DFT results

With BEEF-vdW, we obtain for Ta<sub>4</sub>MoSSe<sub>9</sub> in No. 160 a DOS near E<sub>F</sub> (about ±0.4 eV) of 0.536 states/eV per atom.

With r²SCAN, we obtain for WMoC in No. 29 (ε_[001] = -0.8%, uniaxial) a DOS near E<sub>F</sub> (about ±0.4 eV) of 0.508 states/eV per atom, a strain energy per atom of 1.060 meV per atom and an applied uniaxial stress (σ > 0 for tension) of -3.281 GPa.

Calculations on HfZr3Si8 in P-1 with HSE yield a DOS near E<sub>F</sub> (about ±0.4 eV) of 0.224 states/eV per atom.

Calculations on Mo<sub>3</sub>VS<sub>8</sub> in No. 187 (-1.5% biaxial strain parallel to (0001)) with rev-vdW-DF2+SOC yield a DOS near E<sub>F</sub> (about ±0.4 eV) of 0.201 states/eV per atom, a highest spin moment of any atom of 0.526 μ_B and a magnitude of the largest atomic orbital magnetic moment of 0.003 μ_B.

Calculations on Y<sub>2</sub>Ag<sub>2</sub>MgGa<sub>2</sub> in No. 2 (C2/m ordering) with DFT-LDA yield a DOS near E<sub>F</sub> (about ±0.4 eV) of 0.577 states/eV per atom.

Calculations on TaSn<sub>3</sub>SSe<sub>7</sub> in No. 156 (-0.5% biaxial strain parallel to (0001)) with DFT-LDA yield a DOS near E<sub>F</sub> (about ±0.4 eV) of 0.222 states/eV per atom.

Calculations on Pb4Fe3O8F in P4/mmm (at 3 GPa) with BEEF-vdW yield a DOS near E<sub>F</sub> (about ±0.4 eV) of 0.419 states/eV per atom, a near-E<sub>F</sub> spin polarization of -64.63 % and a highest spin moment of any atom of 3.618 μ_B.

Calculations on Ti<sub>6</sub>O in No. 163 (+2% biaxial strain parallel to (0001)) with r²SCAN yield a DOS near E<sub>F</sub> (about ±0.4 eV) of 0.783 states/eV per atom, a strain energy per atom of 10.53 meV per atom and a mean in-plane stress (negative in compression) of 5.469 GPa.

Calculations on FePd3Pt5 in Imm2 (no spin) with optB86b-vdW yield a DOS near E<sub>F</sub> (about ±0.4 eV) of 1.806 states/eV per atom.

With r2SCAN+rVV10, we obtain for VW<sub>3</sub>Se<sub>7</sub>Te in No. 156 a DOS near E<sub>F</sub> (about ±0.4 eV) of 0.090 states/eV per atom, a near-E<sub>F</sub> spin polarization of -33.99 % and a highest spin moment of any atom of 1.040 μ_B.

With HSE, we obtain for Fe2Mn in C2/m (+3% uniaxial strain along [010], other dimensions held) a DOS near E<sub>F</sub> (about ±0.4 eV) of 0.415 states/eV per atom and a highest spin moment of any atom of 3.502 μ_B.

With DFT-LDA, we obtain for Zr<sub>2</sub>WReS<sub>8</sub> in No. 25 (under +1.5% shear between [100] and [001]) a DOS near E<sub>F</sub> (about ±0.4 eV) of 0.429 states/eV per atom.

With DFT-LDA, we obtain for VCrP in P-31m a DOS near E<sub>F</sub> (about ±0.4 eV) of 0.586 states/eV per atom.

With rev-vdW-DF2, we obtain for bismuth monosulfide (BiS) in No. 164 (under +2.4% shear between [1-100] and [0001]) (remark: doubtful) a DOS near E<sub>F</sub> (about ±0.4 eV) of 0.162 states/eV per atom.

With r2SCAN+rVV10, we obtain for CoIn<sub>2</sub> in No. 70 (external pressure of 2.5 GPa) a DOS near E<sub>F</sub> (about ±0.4 eV) of 0.844 states/eV per atom.

Calculations on Mn4HgO5 in I4/m (no spin) with AM05 yield a DOS near E<sub>F</sub> (about ±0.4 eV) of 1.700 states/eV per atom.

With GGA-PBEsol, we obtain for Fe<sub>2</sub>Pt<sub>3</sub>Pd<sub>7</sub> in No. 12 (under +1.8% shear between [010] and [100]) a DOS near E<sub>F</sub> (about ±0.4 eV) of 1.040 states/eV per atom, a near-E<sub>F</sub> spin polarization of -22.66 %, a highest spin moment of any atom of 3.305 μ_B, a strain energy per atom of 1.367 meV per atom and a shear stress component of 1.696 GPa.

Calculations on ScCo2Sn in P4/mmm (P4/mmm order with 33% unlike pairs) with HSE yield a DOS near E<sub>F</sub> (about ±0.4 eV) of 0.425 states/eV per atom, a near-E<sub>F</sub> spin polarization of -9.81 % and a highest spin moment of any atom of 1.340 μ_B. Experimentally, ScCo2Sn (Fm-3m) has an ordered moment of 0.55 μB (for Co, magnetization at 5 K).

Calculations on cubic bismuth dioxide with r²SCAN yield a DOS near E<sub>F</sub> (about ±0.4 eV) of 0.560 states/eV per atom and an energy relative to the rutile phase of 88.68 meV per atom.

Calculations on Sn4Cd2STe5 in P3m1 (on the lattice of Sn4Ge2STe5) with DFT-LDA yield a DOS near E<sub>F</sub> (about ±0.4 eV) of 0.191 states/eV per atom.

With mBEEF, we obtain for Fe3Co2Ni7 in C2 (-1% biaxial strain in the (001) plane) a DOS near E<sub>F</sub> (about ±0.4 eV) of 0.516 states/eV per atom, a near-E<sub>F</sub> spin polarization of -47.26 % and a highest spin moment of any atom of 3.042 μ_B.

Calculations on Ba<sub>3</sub>Nb<sub>2</sub>TiO<sub>9</sub> in No. 164 (external pressure of 5 GPa) with r²SCAN yield a DOS near E<sub>F</sub> (about ±0.4 eV) of 0.231 states/eV per atom.

Calculations on Hf3GeSn2 in P3m1 with r²SCAN yield a DOS near E<sub>F</sub> (about ±0.4 eV) of 0.810 states/eV per atom.

Calculations on Ag<sub>12</sub>CuIn<sub>3</sub> in No. 123 (ε_[110] = +2.4%, uniaxial) with GGA-PBEsol yield a DOS near E<sub>F</sub> (about ±0.4 eV) of 0.279 states/eV per atom and an applied uniaxial stress (σ > 0 for tension) of 1.847 GPa.